Calculations on tetragonal Sr2SnNbO6 (strontium tin niobium oxide) (space group P4/mmm, No. 123) with optB88-vdW (remark: doubtful: it includes the strain energy of another functional's geometry) yield a formation energy per atom of -2.77 eV atom⁻¹.
With PET-OMat-S+D3(BJ) (machine-learned potential), we obtain for Li2NbAsO6 (space group R3) (+3% uniaxial strain along [0001]) a strain energy of 2.988 meV/atom and a longitudinal stress in uniaxial tension (+) or compression (−) of 3.198 GPa.
With DFT-PBEsol, we obtain for a 2D sheet of Ga3P2N a mean 2D Young's modulus of 75.81 N/m.
With DFT-r2SCAN, we obtain for orthorhombic Ti-Mn-Ga compound TiMnGa2 (space group Cmmm, No. 65) a net spin moment of 0.67 μB per atom.
Calculations on tetragonal Ti-Ta-Co compound TiTaCo6 (space group P4/mmm, No. 123) (shear strain of +2.25% between the [110] and [001] directions) with EAM (force field) yield a strain energy of 1.955 meV/atom and a tangential stress of 2.230 GPa.
With DFT-PBE, we obtain for tetragonal HfZrTi2O8 (hafnium zirconium titanium oxide) (space group P-4m2, No. 115) (biaxially strained by -1.6% in the (110) plane) a calculated direct band gap of 2.419 eV.
With LAK, we obtain for orthorhombic GeSi3O8 (space group Pmmm, No. 47) (remark: doubtful: it includes the strain energy of another functional's geometry) an E − E(Immm ordering) of 10.68 meV/atom.
Calculations on cubic caesium cadmium chloride (space group Pm-3m, No. 221) with GW (G0W0 from PBE) yield a calculated direct band gap of 4.066 eV. When CsCdCl3 (P63/mmc) is measured, the optical gap is 4.75 eV (optical absorption).
Calculations on trigonal Al3P2As (space group P3m1, No. 156) with r2SCAN+D3(BJ)-ATM yield a lowest zone-centre optic mode frequency (negative when imaginary) of 83.14 1/cm, an average high-frequency dielectric constant of 7.585, a n_avg (long-wavelength limit, mean over directions) of 2.754 and an optical birefringence (extraordinary minus ordinary) of 0.002.
Calculations on Sr2CrReO6 (space group Fm-3m) (+0.5% biaxial strain in the (001) plane) with DFT-PBE (remark: doubtful) yield an average DOS within approximately ±0.2 eV of the Fermi level of 0.257 states/eV per atom, a spin polarisation near the Fermi level of -99.96 %, a largest atomic spin magnetic moment of 2.339 Bohr magnetons, a strain energy of 0.489 meV/atom and a direction-averaged in-plane stress σip (positive for tension) of 1.569 GPa.
Calculations on rhombohedral Cd2Zn3S3Se2 (space group R3m, No. 160) with PET-MAD-S 1.6 (machine-learned potential) yield a volume of 23.0 Å³/atom.
Calculations on tetragonal scandium tantalate (space group P-4m2, No. 115) (pressurized to 2.5 GPa) with DFT (LDA) yield a cell length a of 3.438 angstrom, a unit-cell parameter c of 5.044 angstrom, a ρ_calc of 8.077 g/cc and a volumetric change of -1.140 %.
Calculations on rhombohedral Li2Sr6SbAsO12 (space group R-3, No. 148) (biaxially strained by +1.6% in the (11-20) plane) with PET-OMat-S (machine-learned potential) yield a strain energy of 3.779 meV/atom and a direction-averaged in-plane stress σip (positive for tension) of 2.588 GPa.
Calculations on orthorhombic ScInAlN3 (scandium indium aluminum nitride) (space group Imm2, No. 44) (-0.5% axial strain in the [001] direction) with SevenNet-l3i5 (machine-learned potential) yield a volume of 11.1 Å³/atom.
With PBE+U, we obtain for orthorhombic La4AgMnO8 (lanthanum silver manganese oxide) (space group Cmmm, No. 65) a cell length a of 5.707 angstrom, a b of 12.76 angstrom and a unit-cell parameter c of 5.795 angstrom.
With DFT-PBEsol, we obtain for NbTiN2 (space group P-6m2) a ρ_calc of 7.090 g/cc, a nearest-neighbor distance averaged over all atoms of 2.143 angstrom, a cell length a of 2.936 angstrom, a unit-cell parameter c of 5.296 angstrom and a mean distance d_avg of the 6 nearest atoms from the Nb site of 2.166 angstrom.
With MACE-MPA-0 (machine-learned potential), we obtain for CrCoF2Cl2 (space group Cmmm) a lowest zone-centre optic mode frequency (negative when imaginary) of 107.3 1/cm.
Calculations on trigonal HfVRuN3 (hafnium vanadium ruthenium nitride) (space group P3m1, No. 156) (pressurized to 4.5 GPa) with MACE-MPA-0 (machine-learned potential) yield a volume of 10.0 Å³/atom.
Calculations on trigonal Yb-Cr-Mn-Bi compound YbCrMnBi2 (space group P3m1, No. 156) (biaxially strained by +3% in the (0001) plane) with DFT-PBE yield a cell length a of 4.566 angstrom, a unit-cell parameter c of 7.620 angstrom, a ρ_calc of 8.423 g/cc, a nearest-neighbor distance averaged over all atoms of 2.876 angstrom, a shortest Bi–neighbor distance in the first coordination shell of 2.787 angstrom and a distance from bismuth to the furthest atom in its first coordination sphere of 2.854 angstrom.
With DFT-PBE, we obtain for rhombohedral Sc2CS (space group R3m, No. 160) (at the lattice parameters of In2CS) a lowest zone-centre optic mode frequency (negative when imaginary) of 81.32 1/cm.
With DFT-PBE, we obtain for hexagonal TaNbC2 (tantalum niobium carbide) (space group P-6m2, No. 187) (pressurized to 20 GPa) (remark: without LO-TO splitting) an ω_max(Γ) of 738 1/cm.
With DFT-PBEsol, we obtain for orthorhombic Cs2Ni3P2I2 (space group Fmm2, No. 42) a me* of 0.77 m0.
With PBE0, we obtain for tetragonal In2PAs (space group P-4m2, No. 115) (biaxially strained by -0.8% in the (110) plane) a calculated band gap Eg of 1.44 eV.
Calculations on rhombohedral Li-Ca-Zn-Cd compound Li2Ca4ZnCd (space group R-3m, No. 166) with PBE+D3 yield a calculated band gap Eg of 0.00 eV.
With PET-OMat-S (machine-learned potential), we obtain for a 2D sheet of molybdenum ditelluride (+1% equibiaxial in-plane strain) (remark: without LO-TO splitting) an ω_max(Γ) of 289 1/cm.
Calculations on tetragonal Sr3HfTi2O9 (strontium hafnium titanium oxide) (space group P4/mmm, No. 123) (biaxially strained by +1.6% in the (110) plane) with DFT-PBEsol yield a volume of 12.8 Å³/atom.
With DFT-PBE, we obtain for orthorhombic Pb2SbNbO6 (space group Pmm2, No. 25) (remark: doubtful) a hole effective mass (harmonic mean over directions) of 1.579 m0.
With DFT (LDA), we obtain for rhombohedral VW2N3 (vanadium tungsten nitride) (space group R32, No. 155) (R32-type order, 58% pairs of dissimilar atoms) a formation energy per atom of -0.96 eV atom⁻¹.
Calculations on trigonal Mg2STe (space group P3m1, No. 156) (ε_biax = +2.4% in the (11-20) plane, all other strains zero) with PBEsol0 yield a calculated direct band gap of 2.702 eV.
With MACE-MPA-0 (machine-learned potential), we obtain for cubic Lu-Gd-In compound LuGdIn2 (space group Fm-3m, No. 225) a Hill shear modulus of 11.27 GPa, an isotropic Young's modulus in the Voigt–Reuss–Hill (VRH) scheme of 31.71 GPa, an elastic tensor component C11 of 57.83 GPa, an elastic tensor component C12 of 56.69 GPa, an elastic tensor component C44 of 34.84 GPa and a Poisson's ratio νH in the Hill approximation of 0.407.
Calculations on orthorhombic Pb2TiSnO6 (lead titanium tin oxide) (space group Pmm2, No. 25) with DFT-HSE06 yield a calculated direct band gap of 3.154 eV.
With DFT-r2SCAN, we obtain for cubic barium ruthenate an average DOS within approximately ±0.2 eV of the Fermi level of 0.255 states/eV per atom, a spin polarisation near the Fermi level of -51.74 % and a largest atomic spin magnetic moment of 1.174 Bohr magnetons.